Computed values

We ran GFN1-xTB (tight binding) on Al3In4P7 [R3m] and found that its compression modulus is 69 GPa.

When Cs2PbCdCl6 [P4/mmm] is calculated with PBEsol, the volume per atom is 32.0 Å³/atom.

When Hf3N5Ti2 [R-3m] (biaxial ε∥ = -1.6%, (0001) plane) is calculated with PBE, the lattice constant a is 3.098 Å, the c is 38.57 Å, the mass per unit volume is 10.89 g cm⁻³, the average nearest-neighbour interatomic distance is 2.189 Å, the shortest Ti nearest-neighbour distance is 2.161 Å and the longest Ti–neighbour distance in the first coordination sphere is 2.175 Å.

When Br3CaCs [P63/mmc] is calculated with HSE06@PBE, the calculated band gap is 5.64 eV.

When Mn2CoAgSb2 [R3m] (-3% uniaxial strain along [11-20], other dimensions held) is calculated with vdW-DF-C09, the net magnetic moment μ is 1.34 Bohr magnetons per atom.

When S2Zr [Pa-3] is calculated with r2SCAN, the calculated smallest direct gap is 0.761 eV.

We ran LAK on Be2Ti [Fd-3m] (under 9 GPa pressure) and found that its density of electronic states g(E) within roughly 0.2 eV on either side of the Fermi level is 0.312 states/eV per atom, its spin polarisation of the electronic states near the Fermi level is 36.00 % and its largest single-site spin moment (m_max) is 0.969 μB.

When Hg3S5SeZn3 [P3m1] (biaxial ε∥ = -1%, (0001) plane) is calculated with optB88-vdW+U, the calculated band gap is 0.00 eV.

When MoS9W2 [Cmmm] (under 3 GPa pressure) is calculated with GFN1-xTB (tight binding), the volume per atom is 26.5 Å³/atom.

We ran revPBE on rhombohedral Sb [R-3m] (remark: doubtful) and found that its density of electronic states g(E) within roughly 0.2 eV on either side of the Fermi level is 0.064 states/eV per atom.

We ran PET-OMAD-S (machine-learned potential) on PbF2 [Fm-3m] (remark: without LO-TO splitting) and found that its top zone-centre optical mode is 239 cm⁻¹. Experimentally, it has a highest zone-centre phonon of 257 cm⁻¹ (300 K, Raman scattering).

We ran PBE on MoO12W3 [Pmm2] (+0.8% [010] uniaxial strain) and found that its strain energy per atom is 0.565 meV/atom and its uniaxial tensile stress (negative in compression) is 1.682 GPa.